Relaxed structures from a DFT study of interstitial Ni in GeSi (F-43m)

They can include metastable forms and reference structures, such as a clean host or a free molecule. Learned potentials proposed many of the starting structures, and made any amorphous part.

A periodic cell (Ge27NiSi27, charge -1, atomic moments summing to 0.4 μB), relaxed in r2SCAN with forces of up to 0.25 eV/Å left:
55
Lattice="-8.3202 0 8.3202 0 8.3202 8.3202 -8.3202 8.3202 0" pbc="T T T"
Ge -2.833 5.501 2.803
Si -6.927 6.919 4.141
Si -9.675 9.698 4.12
Si -4.235 4.079 4.212
Ge -8.322 8.294 5.521
Ge -2.775 8.306 5.531
Ge -11.04 11.065 5.511
Ge -5.585 5.518 5.559
Ni -5.839 2.764 5.73
Si -4.172 6.92 6.902
Si -9.744 6.959 6.914
Si -6.936 9.691 6.909
Si -12.511 9.752 6.854
Si -9.689 12.477 6.899
Si -7.014 4.248 6.987
Ge -5.582 2.785 8.296
Ge -2.771 5.532 8.284
Ge -11.147 8.343 8.287
Ge -5.552 8.293 8.298
Ge -8.324 11.078 8.298
Ge -8.405 5.594 8.368
Si -9.75 4.172 9.721
Si -12.482 6.922 9.694
Si -6.952 6.955 9.712
Si -15.254 9.708 9.675
Si -9.722 9.704 9.683
Si -4.148 9.688 9.66
Si -12.488 12.479 9.671
Si -6.922 12.463 9.677
Si -9.693 15.237 9.676
Ge -5.537 11.05 11.036
Ge -8.316 2.768 11.054
Ge -5.547 5.543 11.06
Ge -13.876 8.305 11.064
Ge -8.342 8.329 11.106
Ge -2.756 8.307 11.059
Ge -11.098 11.095 11.067
Ge -8.308 13.841 11.071
Si -12.467 15.241 12.444
Si -9.732 6.917 12.455
Si -12.482 9.696 12.452
Si -6.909 9.722 12.461
Si -15.25 12.477 12.451
Si -9.701 12.471 12.463
Ge -8.317 5.545 13.837
Ge -13.868 11.077 13.842
Ge -11.09 13.854 13.841
Ge -13.861 16.6 13.825
Ge -8.335 11.096 13.877
Si -9.703 9.699 15.234
Si -12.477 12.47 15.23
Si -15.241 15.243 15.221
Ge -8.311 8.303 16.611
Ge -11.082 11.078 16.615
Ge -13.866 13.854 16.619

A periodic cell (Ge27NiSi27), relaxed in r2SCAN with forces of up to 0.22 eV/Å left:
55
Lattice="-8.3202 0 8.3202 0 8.3202 8.3202 -8.3202 8.3202 0" pbc="T T T"
Ge -2.744 2.738 0.005
Ge -5.529 5.525 0.029
Ge -8.317 11.059 2.749
Ge -8.312 5.537 2.78
Ge -2.768 5.536 2.772
Ge -5.544 8.313 2.782
Si -4.157 4.157 4.16
Si -6.933 6.935 4.168
Si -9.701 9.699 4.16
Ge -5.521 0.004 5.522
Ge -11.054 5.535 5.55
Ge -5.545 5.538 5.548
Ge -0.027 5.526 5.532
Ge -2.779 8.313 5.548
Ge -11.092 11.08 5.542
Ge -8.318 8.318 5.556
Ge -5.547 11.06 5.554
Si -6.934 4.163 6.937
Si -9.714 6.949 6.947
Si -4.166 6.935 6.936
Si -12.48 9.71 6.932
Si -9.719 12.477 6.933
Si -6.951 9.722 6.953
Ge -2.778 5.538 8.316
Ge -8.32 5.551 8.321
Ge -11.101 8.325 8.33
Ge -5.554 8.319 8.32
Ge -13.863 11.088 8.317
Ge -8.335 11.101 8.335
Si -9.697 4.158 9.704
Si -12.476 6.938 9.719
Si -6.944 6.948 9.715
Si -15.242 9.684 9.686
Si -9.719 9.717 9.721
Si -4.157 9.697 9.706
Si -12.478 12.476 9.7
Si -6.931 12.475 9.72
Si -9.673 15.234 9.676
Ge -5.546 5.537 11.057
Ge -8.328 8.324 11.101
Ge -11.104 11.097 11.107
Ge -5.539 11.08 11.095
Ge -11.053 16.629 11.056
Si -9.716 6.939 12.479
Si -12.482 9.704 12.486
Si -6.931 9.709 12.481
Si -15.29 12.469 12.467
Si -9.696 12.475 12.48
Si -12.45 15.292 12.452
Ni -13.467 13.488 13.475
Ge -8.314 11.087 13.866
Si -9.682 9.684 15.248
Si -15.201 15.202 15.204
Si -12.46 12.466 15.295
Ge -16.593 16.595 16.598

A periodic cell (Ge64NiSi64, charge +1, atomic moments summing to 0.7 μB), relaxed in r2SCAN:
129
Lattice="-11.0936 0 11.0936 0 11.0936 11.0936 -11.0936 11.0936 0" pbc="T T T"
Ge -0.004 0.007 0.006
Ge -2.772 2.773 0.001
Ge -5.541 5.549 0.014
Ge -8.316 8.327 0.018
Ge -2.766 0.006 2.77
Ge -8.319 5.547 2.774
Ge -2.779 5.544 2.772
Ge -5.545 8.322 2.777
Ge -8.325 11.09 2.772
Si -4.165 4.158 4.159
Si -6.934 6.934 4.161
Si -9.709 9.701 4.158
Si -12.477 12.482 4.16
Ge -5.54 0.017 5.546
Ge -8.32 2.775 5.545
Ge -2.777 2.771 5.543
Ge -11.092 5.547 5.547
Ge -5.547 5.548 5.547
Ge -0.022 5.542 5.541
Ge -13.849 8.326 5.549
Ge -8.32 8.321 5.548
Ge -2.774 8.323 5.548
Ge -11.095 11.089 5.543
Ge -5.547 11.093 5.549
Ge -8.325 13.844 5.541
Si -6.935 4.161 6.933
Si -9.706 6.933 6.934
Si -4.16 6.935 6.932
Si -12.476 9.711 6.937
Si -6.934 9.706 6.934
Si -15.251 12.485 6.936
Si -9.713 12.464 6.931
Si -12.496 15.25 6.928
Ge -8.318 0.019 8.328
Ge -5.546 2.779 8.32
Ge -13.852 5.55 8.326
Ge -8.32 5.548 8.321
Ge -2.774 5.551 8.32
Ge -11.09 8.323 8.32
Ge -5.549 8.318 8.319
Ge -13.87 11.094 8.32
Ge -8.318 11.095 8.321
Ge -2.78 11.096 8.321
Ge -11.112 13.853 8.302
Ge -8.332 16.65 8.401
Si -9.709 4.159 9.703
Si -12.475 6.937 9.71
Si -6.935 6.934 9.707
Si -15.256 9.704 9.705
Si -9.706 9.707 9.707
Si -4.164 9.703 9.704
Si -18.023 12.487 9.71
Si -12.487 12.475 9.71
Si -6.933 12.483 9.703
Si -9.729 15.214 9.701
Si -15.253 15.257 9.706
Si -12.473 18.025 9.701
Ge -8.325 2.771 11.089
Ge -11.097 5.544 11.09
Ge -5.546 5.551 11.092
Ge -13.867 8.323 11.093
Ge -8.319 8.323 11.093
Ge -2.776 8.321 11.092
Ge -16.641 11.093 11.092
Ge -11.091 11.096 11.094
Ge -5.546 11.096 11.088
Ge -13.868 13.873 11.093
Ge -8.319 13.864 11.094
Ge -11.091 16.64 11.087
Si -12.481 4.159 12.481
Si -15.25 6.937 12.485
Si -9.712 6.931 12.466
Si -18.023 9.711 12.486
Si -12.484 9.71 12.477
Si -6.937 9.712 12.479
Si -20.801 12.482 12.483
Si -15.251 12.474 12.474
Si -9.709 12.481 12.483
Si -4.161 12.477 12.478
Si -18.032 15.249 12.462
Si -12.479 15.252 12.481
Si -6.937 15.253 12.481
Si -15.259 18.024 12.487
Si -9.708 18.021 12.479
Si -12.481 20.794 12.479
Ge -8.325 5.542 13.841
Ge -16.661 13.852 13.848
Ge -11.09 2.781 13.87
Ge -11.108 8.305 13.853
Ge -5.533 8.356 13.873
Ge -13.867 11.096 13.869
Ge -8.323 11.094 13.868
Ge -11.092 13.871 13.868
Ge -5.548 13.867 13.863
Ge -13.874 16.639 13.869
Ge -11.095 19.409 13.864
Si -12.494 6.931 15.249
Si -9.73 9.694 15.231
Si -18.03 12.463 15.249
Si -15.259 15.212 15.23
Si -18.013 18.013 15.206
Si -15.253 9.707 15.255
Si -12.476 12.479 15.252
Si -6.937 12.481 15.251
Si -20.791 15.259 15.261
Si -9.706 15.255 15.254
Si -12.48 18.021 15.252
Si -15.239 20.811 15.269
Ge -8.316 8.393 16.643
Ge -11.092 11.093 16.639
Ge -13.866 13.863 16.641
Ge -16.558 16.65 16.626
Ni -18.824 17.231 17.228
Si -12.482 9.711 18.024
Si -15.257 12.483 18.026
Si -9.708 12.481 18.024
Si -18.032 15.22 18.019
Si -12.48 15.253 18.023
Si -20.846 18.014 18.04
Si -15.225 18.039 18.039
Si -18.014 20.828 18.04
Ge -11.086 8.357 19.43
Ge -16.627 13.886 19.426
Ge -11.097 13.866 19.412
Ge -16.644 19.411 19.41
Si -12.483 12.478 20.798
Si -15.244 15.267 20.809
Si -18.015 18.039 20.829
Si -20.784 20.813 20.817

A periodic cell (Ge64NiSi64), relaxed in r2SCAN:
129
Lattice="-11.0936 0 11.0936 0 11.0936 11.0936 -11.0936 11.0936 0" pbc="T T T"
Ge -2.769 2.771 0.003
Ge -8.315 8.323 0.021
Ge -2.77 0.004 2.771
Ge -5.547 2.777 2.774
Ge -0.003 2.771 2.77
Ge -8.316 5.545 2.773
Ge -2.775 5.549 2.776
Ge -11.094 8.323 2.775
Ge -5.541 8.317 2.774
Ge -8.32 11.098 2.776
Si -4.16 4.162 4.161
Si -6.931 6.932 4.159
Si -9.705 9.708 4.16
Si -12.479 12.481 4.164
Ge -8.314 2.774 5.542
Ge -2.772 2.778 5.548
Ge -11.091 5.547 5.545
Ge -5.546 5.547 5.548
Ge -13.853 8.319 5.544
Ge -8.318 8.321 5.546
Ge -11.091 11.095 5.548
Ge -8.316 13.857 5.545
Si -6.932 4.16 6.933
Si -9.705 6.935 6.933
Si -4.157 6.933 6.932
Si -12.479 9.711 6.937
Si -6.931 9.708 6.933
Si -15.25 12.476 6.928
Si -9.708 12.482 6.938
Si -12.473 15.255 6.931
Ge -8.317 0.021 8.318
Ge -11.095 2.777 8.322
Ge -5.541 2.773 8.315
Ge -13.852 5.545 8.317
Ge -8.318 5.549 8.319
Ge -2.773 5.543 8.318
Ge -16.575 8.321 8.324
Ge -11.092 8.322 8.32
Ge -5.545 8.32 8.318
Ge -0.019 8.324 8.318
Ge -13.87 11.095 8.324
Ge -8.319 11.095 8.32
Ge -11.092 13.874 8.326
Ge -5.542 13.857 8.319
Ge -8.319 16.58 8.32
Si -9.704 4.162 9.706
Si -12.478 6.938 9.71
Si -6.932 6.935 9.707
Si -15.259 9.729 9.727
Si -9.705 9.708 9.706
Si -4.159 9.708 9.705
Si -18.027 12.493 9.708
Si -12.476 12.479 9.705
Si -6.936 12.482 9.709
Si -15.254 15.253 9.705
Si -9.725 15.266 9.726
Si -12.49 18.03 9.707
Ge -8.32 2.776 11.097
Ge -11.093 5.548 11.093
Ge -5.544 5.548 11.093
Ge -13.869 8.326 11.094
Ge -8.32 8.322 11.094
Ge -2.774 8.324 11.095
Ge -16.653 11.107 11.104
Ge -11.091 11.095 11.093
Ge -5.545 11.095 11.092
Ge -13.865 13.867 11.09
Ge -8.325 13.873 11.092
Ge -11.104 16.657 11.104
Si -12.481 4.164 12.481
Si -15.251 6.931 12.475
Si -9.709 6.937 12.479
Si -18.024 9.711 12.494
Si -12.476 9.707 12.478
Si -6.935 9.712 12.479
Si -20.802 12.479 12.478
Si -15.25 12.483 12.481
Si -9.704 12.479 12.478
Si -4.162 12.482 12.481
Si -18.023 15.251 12.477
Si -12.479 15.251 12.481
Si -6.931 15.254 12.474
Si -15.248 18.027 12.477
Si -9.706 18.03 12.49
Si -12.478 20.803 12.479
Ge -8.317 5.545 13.854
Ge -11.093 8.326 13.871
Ge -5.543 8.32 13.854
Ge -13.864 11.092 13.865
Ge -8.324 11.094 13.871
Ge -16.636 13.87 13.868
Ge -11.088 13.867 13.867
Ge -13.865 16.639 13.867
Si -18.024 12.48 15.249
Si -20.786 15.241 15.24
Si -18.017 18.02 15.232
Si -15.241 20.789 15.243
Si -12.474 6.93 15.253
Si -15.253 9.708 15.252
Si -9.727 9.729 15.262
Si -12.481 12.484 15.251
Si -6.928 12.476 15.252
Si -15.257 15.262 15.258
Si -9.702 15.254 15.254
Si -12.476 18.026 15.25
Ge -13.867 8.318 16.634
Ge -8.324 8.32 16.576
Ge -16.639 11.096 16.639
Ge -13.868 13.87 16.638
Ge -22.176 16.622 16.622
Ge -16.645 16.648 16.648
Ge -16.623 22.179 16.624
Ge -11.104 11.108 16.656
Si -12.493 9.71 18.026
Si -15.249 12.479 18.025
Si -9.706 12.494 18.028
Si -18.017 15.233 18.02
Si -12.475 15.251 18.024
Si -20.835 18.025 18.018
Si -15.23 18.02 18.02
Si -18.022 20.831 18.021
Ni -18.896 18.889 18.904
Ge -13.867 11.099 19.415
Si -12.475 12.479 20.804
Si -15.239 15.244 20.788
Si -18.016 18.024 20.837
Si -20.784 20.789 20.788
Ge -16.621 16.623 22.179
Ge -22.178 22.179 22.18

A periodic cell (Ge27NiSi27), relaxed in r2SCAN with forces of up to 0.10 eV/Å left:
55
Lattice="-8.3202 0 8.3202 0 8.3202 8.3202 -8.3202 8.3202 0" pbc="T T T"
Ge -0.016 0.011 0.017
Ge -2.772 2.768 0.007
Ge -5.55 5.541 0.01
Ge -2.779 0.002 2.778
Ge -0.007 2.768 2.775
Ge -2.776 5.545 2.778
Ge -5.548 8.314 2.775
Si -4.161 4.16 4.164
Si -6.935 6.933 4.162
Si -9.71 9.71 4.17
Ge -11.084 5.536 5.549
Ge -5.548 5.543 5.549
Ge -8.321 8.315 5.549
Ge -2.774 8.314 5.549
Ge -5.545 11.077 5.548
Ge -5.553 0.006 5.558
Ge -11.092 11.092 5.555
Ge -8.322 13.864 5.551
Si -6.934 4.161 6.936
Si -9.709 6.938 6.938
Si -4.161 6.934 6.936
Si -12.476 9.708 6.941
Si -6.937 9.707 6.938
Si -9.698 12.48 6.939
Ge -8.321 5.545 8.32
Ge -11.093 8.316 8.323
Ge -5.549 8.316 8.321
Ge -13.866 11.089 8.323
Ge -8.321 11.083 8.323
Ge -11.09 13.862 8.319
Si -9.708 4.166 9.71
Si -12.477 6.938 9.708
Si -6.937 6.939 9.708
Si -15.25 9.713 9.713
Si -9.706 9.706 9.708
Si -4.167 9.71 9.71
Si -12.47 12.474 9.706
Si -6.94 12.478 9.707
Si -9.714 15.251 9.716
Ge -5.544 5.535 11.078
Ge -8.32 8.316 11.096
Ge -11.092 11.082 11.093
Ge -5.552 11.091 11.095
Ge -8.322 13.861 11.096
Si -9.705 6.939 12.48
Si -12.475 9.705 12.477
Si -6.937 9.707 12.48
Si -15.249 12.483 12.48
Si -9.709 12.474 12.477
Si -12.483 15.262 12.481
Ge -8.321 11.089 13.867
Ni -13.886 13.884 13.876
Si -9.711 9.713 15.252
Si -12.485 12.485 15.253
Si -15.269 15.279 15.275

A periodic cell (Ge27NiSi27, charge +1, net moment 1 μB), relaxed in HSE06 with forces of up to 0.11 eV/Å left:
55
Lattice="-8.3202 0 8.3202 0 8.3202 8.3202 -8.3202 8.3202 0" pbc="T T T"
Ge -2.769 2.767 0.039
Ge -5.546 5.542 0.043
Ge -8.308 8.328 0.036
Ge -5.541 2.771 2.804
Ge -8.301 5.543 2.8
Ge -2.772 5.543 2.805
Ge -11.091 8.329 2.797
Ge -5.549 8.301 2.794
Ge -8.342 11.084 2.795
Si -4.159 4.165 4.185
Si -6.927 6.927 4.189
Si -9.718 9.712 4.189
Ge -8.336 8.301 5.549
Ge -8.305 2.768 5.576
Ge -11.098 5.534 5.567
Ge -5.539 5.543 5.572
Ge -0.003 5.6 5.603
Ge -13.867 8.331 5.574
Ge -2.75 8.335 5.596
Ge -11.094 11.1 5.57
Ge -5.569 11.105 5.665
Si -12.474 9.713 6.947
Si -6.929 4.166 6.952
Si -9.714 6.93 6.951
Si -4.165 6.945 6.952
Si -6.963 9.658 6.964
Si -9.703 12.476 6.961
Ge -8.335 5.527 8.329
Ge -2.742 5.6 8.341
Ge -11.115 8.301 8.329
Ge -13.868 11.084 8.323
Ge -8.319 11.093 8.346
Ge -5.539 8.314 8.352
Si -9.713 4.165 9.734
Si -12.476 6.926 9.737
Si -6.963 6.929 9.701
Si -15.24 9.72 9.745
Si -9.7 9.658 9.701
Si -4.164 9.711 9.736
Si -12.448 12.466 9.671
Si -6.928 12.472 9.737
Si -9.684 15.272 9.757
Ge -5.544 5.623 11.121
Ge -8.313 8.313 11.126
Ge -10.999 11.104 11.098
Ni -13.271 11.692 11.712
Si -9.713 6.945 12.499
Si -12.48 9.673 12.504
Si -6.928 9.712 12.501
Si -15.314 12.467 12.534
Si -9.674 12.495 12.521
Si -12.462 15.28 12.524
Si -9.689 9.725 15.296
Si -12.465 12.495 15.31
Si -15.227 15.272 15.3

A periodic cell (Ge27NiSi27), relaxed in HSE06:
55
Lattice="-8.3202 0 8.3202 0 8.3202 8.3202 -8.3202 8.3202 0" pbc="T T T"
Ge -5.534 5.536 0.017
Ge -5.539 2.767 2.774
Ge -8.312 5.54 2.778
Ge -2.77 5.534 2.776
Ge -5.541 8.31 2.777
Ge -8.324 11.065 2.759
Si -4.16 4.162 4.163
Si -6.93 6.936 4.164
Si -9.708 9.697 4.162
Ge -5.541 0.002 5.543
Ge -8.31 2.763 5.549
Ge -0.013 5.534 5.535
Ge -2.776 8.31 5.546
Ge -11.09 11.088 5.542
Ge -11.023 5.542 5.561
Ge -5.547 5.541 5.55
Ge -8.317 8.316 5.554
Ge -5.549 11.032 5.557
Si -6.932 4.162 6.937
Si -4.162 6.934 6.936
Si -12.48 9.714 6.925
Si -9.714 12.487 6.928
Si -9.71 6.963 6.961
Si -6.958 9.721 6.958
Ge -8.319 5.548 8.321
Ge -11.109 8.333 8.336
Ge -5.551 8.32 8.318
Ge -13.866 11.081 8.312
Ge -8.334 11.113 8.337
Ge -2.754 11.065 8.326
Ge -11.096 13.857 8.316
Si -9.7 4.16 9.704
Si -12.476 6.932 9.718
Si -6.955 6.962 9.709
Si -15.244 9.697 9.701
Si -9.716 9.723 9.72
Si -4.158 9.697 9.711
Si -12.483 12.473 9.689
Si -6.925 12.486 9.717
Si -9.688 15.239 9.69
Ge -5.559 5.542 11.028
Ge -8.332 8.33 11.109
Ge -11.104 11.104 11.105
Ge -11.073 16.617 11.076
Si -9.714 6.934 12.482
Si -12.478 9.697 12.481
Si -6.925 9.712 12.482
Si -15.285 12.472 12.461
Si -9.685 12.473 12.481
Si -12.473 15.278 12.473
Ni -13.343 13.33 13.355
Si -9.695 9.694 15.247
Si -15.237 15.23 15.238
Si -12.456 12.475 15.29
Ge -16.62 16.621 16.627

A periodic cell (Ge27NiSi27, charge -1, net moment 1 μB), relaxed in HSE06:
55
Lattice="-8.3202 0 8.3202 0 8.3202 8.3202 -8.3202 8.3202 0" pbc="T T T"
Ge -5.541 5.522 0.036
Ge -8.315 5.538 2.779
Ge -2.767 5.54 2.772
Ge -5.542 8.312 2.777
Si -4.158 4.157 4.16
Si -6.932 6.939 4.168
Si -9.702 9.705 4.155
Ge -11.035 5.531 5.546
Ge -5.545 5.536 5.548
Ge -0.028 5.525 5.545
Ge -2.772 8.312 5.547
Ge -5.541 11.037 5.546
Ge -11.091 11.077 5.542
Ge -8.319 8.322 5.555
Si -6.935 4.163 6.937
Si -4.166 6.939 6.936
Si -9.714 6.955 6.945
Si -12.491 9.712 6.926
Si -6.947 9.728 6.948
Si -9.725 12.484 6.935
Ge -8.324 5.553 8.324
Ge -11.106 8.329 8.328
Ge -5.553 8.323 8.321
Ge -13.869 11.079 8.318
Ge -8.334 11.106 8.336
Ge -11.095 13.86 8.318
Si -9.699 4.16 9.705
Si -12.481 6.939 9.716
Si -6.944 6.956 9.714
Si -15.249 9.69 9.694
Si -9.717 9.725 9.72
Si -4.152 9.703 9.705
Si -12.478 12.479 9.686
Si -6.933 12.482 9.729
Si -9.684 15.252 9.689
Ge -5.545 5.531 11.036
Ge -8.327 8.328 11.108
Ge -16.627 11.073 11.083
Ge -11.105 11.103 11.107
Ge -5.538 11.075 11.094
Ge -11.065 16.618 11.069
Si -9.711 6.94 12.486
Si -12.481 9.695 12.486
Si -6.923 9.711 12.491
Si -15.281 12.492 12.482
Si -9.683 12.478 12.48
Si -12.475 15.286 12.472
Ni -13.373 13.379 13.38
Ge -8.316 11.078 13.87
Ge -13.856 16.629 13.856
Si -15.209 15.203 15.216
Si -9.688 9.69 15.254
Si -12.479 12.487 15.289
Ge -11.077 11.074 16.632
Ge -16.61 16.595 16.615

A periodic cell (Ge27NiSi27, charge +4), relaxed in HSE06:
55
Lattice="-8.3202 0 8.3202 0 8.3202 8.3202 -8.3202 8.3202 0" pbc="T T T"
Ge -2.747 2.763 0.024
Ge -2.777 0.037 2.757
Ge -5.548 2.795 2.777
Ge -0.04 2.774 2.755
Ge -2.788 5.554 2.774
Si -4.167 4.163 4.154
Si -6.937 6.926 4.179
Si -9.731 9.717 4.157
Ge -5.567 0.037 5.546
Ge -2.79 2.792 5.534
Ge -5.548 5.553 5.535
Ge -0.031 5.557 5.54
Ge -11.105 5.696 5.508
Ge -8.336 8.345 5.514
Ge -5.682 11.101 5.484
Ge -8.296 2.77 5.581
Ge -2.757 8.298 5.572
Si -6.931 4.179 6.926
Si -4.181 6.923 6.924
Si -12.486 9.719 6.912
Si -9.729 12.478 6.912
Si -9.661 6.949 6.997
Si -6.943 9.678 6.989
Ge -5.569 2.777 8.288
Ge -8.306 5.543 8.342
Ge -2.784 5.558 8.292
Ge -5.526 8.326 8.332
Ge -0.007 8.314 8.315
Ge -11.13 8.353 8.313
Ge -8.34 11.138 8.307
Si -12.544 12.519 9.646
Si -9.719 4.173 9.708
Si -12.463 6.919 9.696
Si -6.943 6.953 9.704
Si -15.288 9.731 9.673
Si -9.67 9.684 9.71
Si -4.174 9.722 9.71
Si -6.93 12.457 9.701
Si -9.751 15.261 9.682
Ge -13.922 8.337 11.023
Ge -11.145 11.132 10.963
Ge -8.344 13.904 11.031
Ge -5.563 5.569 11.09
Ge -8.319 8.331 11.123
Si -15.319 12.508 12.42
Si -12.523 15.31 12.436
Si -9.72 6.923 12.464
Si -12.474 9.635 12.522
Si -6.933 9.723 12.469
Si -9.652 12.48 12.54
Ni -11.804 11.802 13.154
Si -9.707 9.697 15.25
Si -15.274 15.257 15.21
Si -12.438 12.452 15.298
Ge -13.907 13.897 16.603

A periodic cell (Ge27NiSi27, charge -2), relaxed in HSE06 with forces of up to 0.16 eV/Å left:
55
Lattice="-8.3202 0 8.3202 0 8.3202 8.3202 -8.3202 8.3202 0" pbc="T T T"
Ge -5.54 5.5 0.053
Ge -2.767 5.538 2.773
Ge -5.543 8.318 2.776
Si -9.695 9.711 4.145
Si -4.162 4.151 4.162
Si -6.934 6.938 4.163
Ge -11.056 5.537 5.539
Ge -0.043 5.502 5.543
Ge -2.77 8.317 5.547
Ge -11.084 11.072 5.542
Ge -5.548 5.533 5.55
Ge -8.32 8.323 5.553
Ge -5.545 11.052 5.55
Si -6.935 4.155 6.937
Si -9.714 6.95 6.932
Si -4.161 6.938 6.938
Si -12.496 9.716 6.921
Si -6.939 9.726 6.943
Si -9.74 12.49 6.943
Ge -8.323 5.557 8.325
Ge -11.11 8.32 8.324
Ge -5.551 8.322 8.323
Ge -13.867 11.076 8.328
Ge -8.335 11.107 8.336
Ge -11.096 13.86 8.336
Si -9.698 4.162 9.703
Si -12.493 6.934 9.72
Si -6.93 6.95 9.716
Si -15.259 9.676 9.678
Si -9.715 9.719 9.718
Si -4.145 9.71 9.698
Si -12.485 12.486 9.701
Si -6.94 12.488 9.742
Si -9.68 15.277 9.684
Ge -5.54 5.536 11.059
Ge -8.321 8.319 11.114
Ge -16.613 11.074 11.076
Ge -11.101 11.097 11.106
Ge -5.539 11.068 11.088
Ge -8.334 13.86 11.101
Ge -11.053 16.627 11.057
Si -9.715 6.936 12.496
Si -12.491 9.704 12.496
Si -6.918 9.715 12.496
Si -15.273 12.495 12.491
Si -9.697 12.487 12.487
Si -12.469 15.304 12.464
Ni -13.452 13.502 13.457
Ge -13.847 16.626 13.848
Ge -8.325 11.075 13.868
Si -15.138 15.131 15.144
Si -9.673 9.677 15.263
Si -12.489 12.492 15.281
Ge -11.071 11.076 16.616
Ge -16.577 16.543 16.582

A periodic cell (Ge27NiSi27, charge +3, net moment 1 μB), relaxed in HSE06 with forces of up to 0.18 eV/Å left:
55
Lattice="-8.3202 0 8.3202 0 8.3202 8.3202 -8.3202 8.3202 0" pbc="T T T"
Ge -2.761 2.776 0.014
Ge -2.778 0.033 2.758
Ge -5.551 2.796 2.772
Ge -0.031 2.779 2.756
Ge -2.789 5.559 2.768
Si -4.169 4.166 4.154
Si -6.944 6.93 4.163
Si -9.724 9.713 4.157
Ge -5.563 0.032 5.543
Ge -2.789 2.788 5.533
Ge -5.554 5.559 5.533
Ge -0.029 5.559 5.538
Ge -11.09 5.689 5.54
Ge -8.33 8.343 5.525
Ge -5.67 11.105 5.528
Ge -8.308 2.779 5.564
Ge -2.773 8.314 5.555
Si -6.935 4.174 6.925
Si -4.178 6.926 6.922
Si -12.487 9.715 6.918
Si -9.727 12.476 6.915
Si -9.667 6.949 6.979
Si -6.953 9.662 6.975
Ge -5.566 2.781 8.293
Ge -8.309 5.546 8.336
Ge -2.785 5.56 8.293
Ge -11.119 8.345 8.314
Ge -5.53 8.324 8.332
Ge -8.335 11.129 8.31
Si -9.719 4.171 9.707
Si -12.478 6.928 9.696
Si -6.939 6.942 9.707
Si -15.284 9.725 9.678
Si -9.673 9.666 9.694
Si -4.172 9.721 9.708
Si -12.525 12.505 9.656
Si -6.94 12.463 9.698
Si -9.744 15.264 9.68
Ge -13.916 8.337 11.043
Ge -11.111 11.119 10.979
Ge -8.331 13.922 11.045
Ge -5.554 5.562 11.092
Ge -8.315 8.326 11.116
Si -15.306 12.501 12.438
Si -12.51 15.294 12.449
Si -9.723 6.927 12.467
Si -12.496 9.635 12.481
Si -6.935 9.722 12.472
Si -9.658 12.482 12.491
Ni -11.798 11.794 13.162
Si -9.716 9.704 15.245
Si -15.279 15.262 15.216
Si -12.476 12.468 15.295
Ge -8.332 8.327 16.63
Ge -13.91 13.918 16.625

A periodic cell (Ge27NiSi27, charge +2, net moment 2 μB), relaxed in HSE06 with forces of up to 0.19 eV/Å left:
55
Lattice="-8.3202 0 8.3202 0 8.3202 8.3202 -8.3202 8.3202 0" pbc="T T T"
Ge -2.766 2.766 0.04
Ge -5.544 5.54 0.041
Ge -8.306 8.318 0.038
Ge -5.54 2.773 2.804
Ge -0.02 2.777 2.78
Ge -8.303 5.54 2.8
Ge -2.774 5.546 2.805
Ge -11.088 8.335 2.798
Ge -5.549 8.294 2.788
Si -4.159 4.16 4.184
Si -6.93 6.922 4.189
Si -9.714 9.718 4.184
Ge -8.335 8.314 5.544
Ge -8.302 2.765 5.577
Ge -11.097 5.546 5.565
Ge -5.54 5.546 5.57
Ge -13.867 8.336 5.578
Ge -2.719 8.304 5.63
Ge -11.094 11.105 5.569
Ge -8.322 13.906 5.621
Ge -5.534 11.089 5.656
Si -6.935 4.167 6.949
Si -9.716 6.938 6.946
Si -12.479 9.717 6.95
Si -4.17 6.922 6.967
Si -6.973 9.672 6.959
Si -9.708 12.466 6.964
Ge -5.561 2.773 8.324
Ge -8.342 5.538 8.32
Ge -11.117 8.312 8.326
Ge -5.537 8.332 8.341
Ge -8.317 11.106 8.345
Ge -11.054 13.902 8.352
Si -9.717 4.17 9.728
Si -12.471 6.92 9.73
Si -6.985 6.952 9.678
Si -15.243 9.711 9.743
Si -9.701 9.668 9.688
Si -4.163 9.707 9.738
Si -12.491 12.491 9.681
Si -6.926 12.467 9.738
Si -9.687 15.261 9.762
Ge -5.569 5.667 11.11
Ge -8.322 8.328 11.127
Ge -11.001 11.074 11.133
Ni -13.265 11.696 11.727
Si -9.701 6.925 12.498
Si -12.453 9.613 12.514
Si -6.927 9.706 12.501
Si -15.319 12.507 12.492
Si -9.676 12.488 12.531
Si -12.465 15.281 12.523
Si -9.679 9.719 15.306
Si -12.453 12.492 15.309
Si -15.224 15.262 15.3

A periodic cell (Ge27NiSi27, charge +2), relaxed in HSE06 with forces of up to 0.12 eV/Å left:
55
Lattice="-8.3202 0 8.3202 0 8.3202 8.3202 -8.3202 8.3202 0" pbc="T T T"
Ge -2.772 2.773 0.04
Ge -5.546 5.547 0.047
Ge -8.312 8.335 0.033
Ge -5.539 2.775 2.806
Ge -0.027 2.766 2.79
Ge -8.297 5.548 2.799
Ge -2.775 5.546 2.806
Ge -11.091 8.336 2.797
Ge -5.548 8.307 2.792
Si -4.159 4.159 4.185
Si -6.927 6.92 4.189
Si -9.72 9.706 4.186
Ge -8.338 8.308 5.546
Ge -8.303 2.773 5.573
Ge -11.094 5.545 5.569
Ge -5.539 5.547 5.569
Ge -13.869 8.339 5.575
Ge -11.097 11.102 5.567
Ge -5.582 11.14 5.669
Si -6.928 4.159 6.949
Si -4.166 6.94 6.945
Si -12.478 9.707 6.944
Si -9.708 6.923 6.957
Si -6.957 9.642 6.961
Si -9.706 12.459 6.957
Ge -8.331 5.529 8.333
Ge -2.752 5.614 8.347
Ge -11.119 8.308 8.326
Ge -13.873 11.085 8.319
Ge -8.317 11.109 8.349
Ge -5.538 8.318 8.355
Si -9.716 4.16 9.734
Si -12.473 6.917 9.735
Si -6.952 6.908 9.71
Si -9.7 9.638 9.703
Si -15.241 9.71 9.745
Si -4.165 9.706 9.739
Si -12.441 12.423 9.673
Si -6.924 12.467 9.741
Si -9.684 15.263 9.761
Ge -5.537 5.628 11.136
Ge -8.31 8.317 11.129
Ge -10.993 11.134 11.088
Ni -13.248 11.718 11.736
Si -9.72 6.941 12.497
Si -12.493 9.679 12.484
Si -6.925 9.706 12.499
Si -15.313 12.429 12.539
Si -9.669 12.495 12.524
Si -12.462 15.271 12.525
Ge -8.323 5.618 13.916
Ge -11.088 8.363 13.901
Si -9.693 9.721 15.291
Si -12.462 12.495 15.313
Si -15.224 15.263 15.301
